Calculated properties

When PdAg2Cu3Sn2 (Pm) (-2.4% uniaxial strain along [100]) is calculated with PBE, the electronic DOS in a window of about ±0.2 eV centered on the Fermi energy is 0.324 states/eV per atom and the uniaxial normal stress (compression negative) is -1.788 GPa.
We ran PBEsol on VHfO4 (I-4m2) (AFM stacking of FM (101) layers) and found that its maximum site-projected spin moment is 0.682 μ_B.
When Hf2CO (R-3m) is calculated with SevenNet-l3i5 (machine-learned potential), the elastic modulus C44 is 59.45 GPa, the VRH Poisson's ratio is 0.334, the polycrystalline longitudinal elastic wave velocity vl is 4.833 km/s, the aggregate shear-wave velocity VS is 2.412 km/s and the Debye temperature from elastic constants is 347.2 K.
We ran PET-OMat-S+D3(BJ) (machine-learned potential) on tetragonal PbTiO3 (P4mm) (+0.8% uniaxial strain along [110]) and found that its volume is 12.8 Å³ per atom. Measurements on unstrained PbTiO3 (P4mm) find a volume of 12.62 Å³/atom (298 K, diffraction).
We ran PBEsol on ScAlN2 (C2) (remark: doubtful: it includes the strain energy of another functional's geometry) and found that its formation enthalpy is -1.60 eV atom⁻¹.
We ran PW91 on magnesium germanium nitride (R3m) and found that its formation enthalpy is -0.52 eV atom⁻¹.
When C36 NbCo2 (P63/mmc) (+2.4% uniaxial strain along [1-100]) is calculated with LDA, the electronic DOS in a window of about ±0.4 eV centered on the Fermi energy is 1.531 states/eV per atom.
When wurtzite CdTe (P63mc) is calculated with vdW-DF-cx, the computed band gap Eg is 0.73 eV. Experiment gives CdTe (wurtzite, P63mc) a band gap of 1.53 eV (nanostructure, micro-photoluminescence).
We ran r²SCAN+rVV10 on Pb6C5Ge (P3m1) and found that its electronic DOS in a window of about ±0.4 eV centered on the Fermi energy is 0.297 states/eV per atom.
We ran PET-OMAD-S (machine-learned potential) on AlSc4N5 (I4/mmm) and found that its bulk modulus B is 199 GPa.
We ran LDA on silver aluminum oxide (P4/mmm) (remark: doubtful) and found that its electronic DOS in a window of about ±0.2 eV centered on the Fermi energy is 0.142 states/eV per atom.
When Ge2HfTiO6 (Fm-3m) (fixed Sn2HfTiO6 cell) is calculated with r2SCAN (remark: doubtful), the hole conductivity effective mass (directional harmonic mean) is 1.567 m_e.
When HfZrN2 (P4/mmm) is calculated with SevenNet-0 (machine-learned potential) (remark: without LO-TO splitting), the maximum zone-center phonon frequency (no LO-TO splitting) is 370 cm^-1.
When InGaO3 (R32) is calculated with r2SCAN, the elastic modulus C33 is 282.7 GPa, the elastic modulus C44 is 73.30 GPa, the VRH Poisson's ratio is 0.323, the polycrystalline longitudinal elastic wave velocity vl is 6.692 km/s, the aggregate shear-wave velocity VS is 3.423 km/s and the Debye temperature from elastic constants is 511.1 K.
When Ga8FeEu2 (P4/mmm) is calculated with PBE+U, the formation enthalpy is -0.26 eV atom⁻¹.
When TlCu2S2 (I4/mmm) is calculated with vdW-DF-cx, the electronic DOS in a window of about ±0.2 eV centered on the Fermi energy is 0.591 states/eV per atom.